Calculated properties

boron nitride, 2D sheet | SCAN | calculated largest energy gap near the Fermi level: 5.222 eV | calculated energy gap between occupied and unoccupied states: 5.222 eV
zinc blende aluminum antimonide, neutral interstitial O (Oᵢ), simulation box of 54 atoms | HSE06 | calculated largest energy gap near the Fermi level: 1.846 eV | calculated energy gap between occupied and unoccupied states: 1.846 eV [experimental value: undoped AlSb (F-43m): band gap 1.58 eV (indirect)]
Ba₂LaTaO₆ (R-3, #148) | WC | calculated largest energy gap near the Fermi level: 3.616 eV | calculated energy gap between occupied and unoccupied states: 3.616 eV
hafnium nickel tin half-Heusler, In atom occupying a Sn lattice site (In_Sn), 1 out of 8 | r²SCAN | calculated largest energy gap near the Fermi level: 0.454 eV | calculated energy gap between occupied and unoccupied states: 0.000 eV [experimental value: HfNiSn (F-43m): band gap 0.49 eV (roughly, above 200 K, from the activation of conduction, on a single crystal)]